r2SCAN gives RbLi2Mn3SbAs2 (P4/nmm) a theoretical density of 4.40 g/cm³, an energy above the convex hull of competing phases of 42 meV per atom and a cohesive energy of the solid of 3.04 eV per atom.
Experimentally, CsPbF3 (Pm-3m) has a volume of 21.77 Å³/atom (diffraction). HSE06 gives CsPbF3 (R-3) a volume per atom of 25.1 A^3/atom.
r2SCAN predicts that RbBaZnIO6 (F-43m) has an electronic contribution to the dielectric constant from r2SCAN of 4.37.
HSE06 predicts that HgIn4As4Se (R3m) has a calculated band gap E_g of 0.30 eV.
Experimentally, SbAs (R3m) has a band gap of 0 eV (metallic, no gap). HSE06 gives SbAs (P213) a calculated band gap E_g of 0.84 eV.
PBEsol predicts that ZrAs (R3m) has a B_0 of 129 GPa.
r2SCAN predicts that Mg9S8Cl14 (P-1) has a volume per atom of 26.1 A^3/atom.
r2SCAN gives the neutral N vacancy (V_N) in B3C3N2 (P-6m2) a total magnetic moment change ΔM upon vacancy formation of 0.00 μ_B.